Simulation summary

Calculations on orthorhombic (H<sub>3</sub>O)Br·H<sub>2</sub>O [Pmc2<sub>1</sub>] with r2SCAN+rVV10 yield a cell volume per atom of 10.9 Å³ per atom.
Calculations on RbCr3O8 [P-3] with r2SCAN+U yield a cell volume per atom of 15.1 Å³ per atom.
Calculations on monoclinic SrMn(PO<sub>4</sub>)<sub>2</sub> [C2/c] with r2SCAN+U yield a cell volume per atom of 12.3 Å³ per atom.
With DFT-r2SCAN, we obtain for cubic Ca<sub>4</sub>Ga<sub>6</sub>O<sub>13</sub> [I-43m] a cell volume per atom of 15.8 Å³ per atom.
With r2SCAN+U, we obtain for NbVF8 [Cmmm] a cell volume per atom of 12.5 Å³ per atom.
Calculations on hexagonal K<sub>2</sub>W<sub>3</sub>Mo<sub>3</sub>Te<sub>6</sub> [P-6] (spin polarization neglected) with r2SCAN+rVV10 yield a cell volume per atom of 34.6 Å³ per atom.
With DFT-r2SCAN, we obtain for orthorhombic CeIrB [P2<sub>1</sub>2<sub>1</sub>2<sub>1</sub>] a cell volume per atom of 16.7 Å³ per atom.
With r2SCAN+rVV10, we obtain for tetragonal Cs<sub>2</sub>MnFeAs<sub>2</sub> [P-4m2] a cell volume per atom of 27.2 Å³ per atom.
Calculations on beta-tin Si [I41/amd] with DFT-PBE yield a cell volume per atom of 15.3 Å³ per atom. In experiments on Si (Fd-3m), the volume is 20.02 Å³/atom (diffraction).
Calculations on orthorhombic Ti<sub>2</sub>NbZnAl<sub>6</sub> [Cmmm] (spin polarization neglected) with DFT-r2SCAN yield a cell volume per atom of 15.6 Å³ per atom.
Calculations on hexagonal Sc<sub>3</sub>NiAl<sub>3</sub>B<sub>2</sub> [P-62m] with DFT-r2SCAN yield a cell volume per atom of 14.2 Å³ per atom.
Calculations on hexagonal Hf<sub>2</sub>N<sub>2</sub>Te [P6<sub>3</sub>/mmc] with DFT-r2SCAN yield a cell volume per atom of 16.3 Å³ per atom.